DFT results

With optB88-vdW, we obtain for ordered WS1.5Se0.5 (space group Pmc21, orthorhombic) (remark: doubtful: it includes the strain energy of another functional's geometry) an E_form of -0.88 eV per atom.
With r2SCAN, we obtain for a neutral Mg antisite on the Zn site (Mg_Zn) in ordered Mg0.5Zn0.5O (space group R3m, rhombohedral) (28-atom cell) a calculated width of the largest electronic gap close to EF of 2.467 eV and a calculated occupied-unoccupied gap of 2.467 eV. In the lab, Mg0.5Zn0.5O (alloy) shows a band gap of 4.5 eV (film, metastable solid solution).
Calculations on the (11-20) surface of Nb4C3 (space group R-3m) (6.2 Å film) with PBEsol yield a work function Φ of 3.70 eV.
With PET-OMAD-S (machine-learned potential), we obtain for the titanium tantalum silicide TiTaSi4 (space group Amm2, orthorhombic) a volume per atom of 14.2 Å3/atom.
Calculations on Y2PtZn intermetallic (space group P4/mmm, tetragonal) with PBE yield a DOS within ~0.2 eV of EF of 0.598 states/eV per atom and a Fermi velocity averaged over the Fermi surface of 4.557 10⁵ m/s.
With LDA, we obtain for the (100) surface of GeSi5 (space group I-4m2) (7.8 Å film, hydrogen-capped) an ionisation energy of 4.75 eV.
With PBEsol+D3(BJ), we obtain for the aluminum bromide AlBr3 (space group C2/m, monoclinic) a calculated band gap of 3.58 eV.
With optB88-vdW, we obtain for the (11-20) surface of YGa2 (space group P6/mmm) (6.3 Å film) a DOS within ~0.2 eV of EF of 0.828 states/eV per atom.
Calculations on a (11-20)-oriented surface of ordered Ga0.2Al0.8Sb (space group R3m, rhombohedral) (4.4 Å film) with PBEsol yield a surface energy of 0.52 J m⁻².
Calculations on a (11-20)-oriented surface of delafossite CuInO2 (space group R-3m, rhombohedral) (5.0 Å film) with revPBE yield an ionisation energy of 4.29 eV.
With r2SCAN, we obtain for a W dopant on a Zr site (W_Zr) in hafnium zirconium titanium nitride HfZrTi2N4 (space group Pmmm, orthorhombic) (1 in 4) a DOS within ~0.4 eV of EF of 0.380 states/eV per atom.
With PET-MAD-S 1.6 (machine-learned potential), we obtain for a (11-20)-oriented surface of Mg2PBr (space group R3m, rhombohedral) (12.7 Å film) a surface energy of 0.44 J m⁻².
Calculations on the (11-20) surface of NaNdS2 (space group R-3m) (4.1 Å film) with r2SCAN yield a conduction band minimum below the vacuum level of 3.57 eV.
Calculations on Ba8Bi2AsP (space group Amm2, orthorhombic) with PBE yield a DOS within ~0.4 eV of EF of 0.610 states/eV per atom.
Calculations on the strontium zirconium titanium oxide Sr2ZrTiO6 (space group I4/m, tetragonal) with PET-MAD-S 1.6 (machine-learned potential) yield a volume per atom of 12.9 Å3/atom.
With RPBE, we obtain for rutile GeO2 (space group P42/mnm, tetragonal) (remark: doubtful: it includes the strain energy of another functional's geometry) an E_form of -1.34 eV per atom. In experiments on it, the formation enthalpy is -580.1 kJ/mol (298.15 K).
Calculations on In2AlGaO6 (space group Pm) with PBE+D3(BJ) (remark: doubtful: it includes the strain energy of another functional's geometry) yield a ΔH_mix relative to InAlO3 (R3m) and InGaO3 (R3m) of 0.288 meV per atom.
Calculations on a (110)-oriented surface of MnFe2Co intermetallic (space group P4mm, tetragonal) (5.9 Å film) with PBEsol yield a surface energy of 2.99 J m⁻².
Calculations on NiAs-type PtBi (space group P63/mmc) with PBEsol yield a DOS within ~0.4 eV of EF of 0.478 states/eV per atom.
With r2SCAN+D4, we obtain for a (010)-oriented surface of hessite (Ag2Te) (9.1 Å film) an ionisation energy of 4.94 eV.
With LDA, we obtain for a (010)-oriented surface of loellingite FeAs2 (8.8 Å film) (remark: doubtful) a mean NN distance of 2.274 Å, a z_max − z_min of the slab's atomic positions of 7.647 Å and a shortest interatomic distance of 2.209 Å.
Calculations on a neutral Al vacancy (site 1 of 2) in InGaAlN3 (space group Cm) (24-atom cell) with PBE yield an average outward displacement of the defect's nearest neighbors of 0.296 Å and a maximum host-atom displacement of 0.383 Å.
Calculations on a neutral S-on-Se antisite in Zn2SSe (space group R3m) (28-atom cell) with PBEsol yield an average outward displacement of the defect's nearest neighbors of -0.088 Å and a maximum host-atom displacement of 0.089 Å.
With PBE+D3, we obtain for an As dopant on a Se site (As_Se) in β-InSe (space group P63/mmc, hexagonal) (1 in 16) (remark: doubtful) a net spin magnetic moment per cell of 0.002 μB and a largest atomic spin magnetic moment of 0.000 μB.
With PBE, we obtain for Ag2S (space group Pn-3m) a volume per atom of 26.9 Å3/atom. Measurements on Ag2S (P21/c) find a volume of 18.95 Å³/atom (diffraction).
Calculations on the (100) surface of In4GaSb5 (space group Imm2) (9.1 Å film) with WC yield an ionisation energy of 4.47 eV.
Calculations on a (100)-oriented surface of RuIr6 intermetallic (space group C2/m, monoclinic) (8.5 Å film) with PBEsol yield a DOS within ~0.2 eV of EF of 1.222 states/eV per atom.
With HSE06, we obtain for Sb substituting for P (site 1 of 3) in As4P3Cl3 (space group Pc) (1 in 12) a calculated width of the largest electronic gap close to EF of 1.140 eV and a calculated occupied-unoccupied gap of 1.140 eV.
With r2SCAN, we obtain for the hafnium titanium gallium arsenide HfTiGa2As2 (space group C2, monoclinic) a volume per atom of 16.8 Å3/atom.
With PBE, we obtain for a (111)-oriented surface of cubic Mg2Ge (14.8 Å film) a surface energy of 0.56 J m⁻².
With PBEsol, we obtain for a (100)-oriented surface of Ru3Co intermetallic (space group Imm2, orthorhombic) (5.3 Å film) a DOS within ~0.2 eV of EF of 1.534 states/eV per atom and a degree of spin polarisation around EF of -9.75 %.
Calculations on a neutral In-on-Cu antisite in chalcopyrite CuInSe2 (space group I-42d) (32-atom cell, from the pure elements) with PBE (remark: doubtful) yield an energy of formation of 1.13 eV.